Calculated properties

ordered K0.5Rb0.5Fe2As2 (Cmmm) / SevenNet-l3i5 (machine-learned potential) (remark: without LO-TO splitting) / highest optical phonon frequency at Γ: 276 cm-1
wurtzite InAs (P63mc), under biaxial strain of -3% in the (0001) plane / LDA (remark: without LO-TO splitting) / highest optical phonon frequency at Γ: 230 cm-1; vs lab value: InAs (P63mc): highest zone-centre phonon 217.2 cm⁻¹ (nanostructure, 78 K, Raman scattering)
ZrTe2 (P-3m1), under biaxial strain of +1.5% in the (0001) plane / PBE+D3(BJ) (remark: without LO-TO splitting) / highest optical phonon frequency at Γ: 219 cm-1
FeMn (P4/mmm), under biaxial strain of -4.5% in the (100) plane / LDA (remark: doubtful; without LO-TO splitting) / highest optical phonon frequency at Γ: 246 cm-1
ZrN (P63/mmc) / PET-OMat-S (machine-learned potential) (remark: without LO-TO splitting) / highest optical phonon frequency at Γ: 617 cm-1
Co2FeMg (Fm-3m) / GGA-PBE (remark: without LO-TO splitting) / highest optical phonon frequency at Γ: 354 cm-1
YGaN2 (P3m1) / GGA-PBE (remark: without LO-TO splitting) / highest optical phonon frequency at Γ: 606 cm-1
tetragonal GeO2, under 9 GPa / rigid-ion Morse (force field) (remark: without LO-TO splitting) / highest optical phonon frequency at Γ: 1016 cm-1; vs lab value: GeO2 (rutile-type, P42/mnm) at ambient pressure: highest zone-centre phonon 873 cm⁻¹ (300 K, micro-Raman spectroscopy)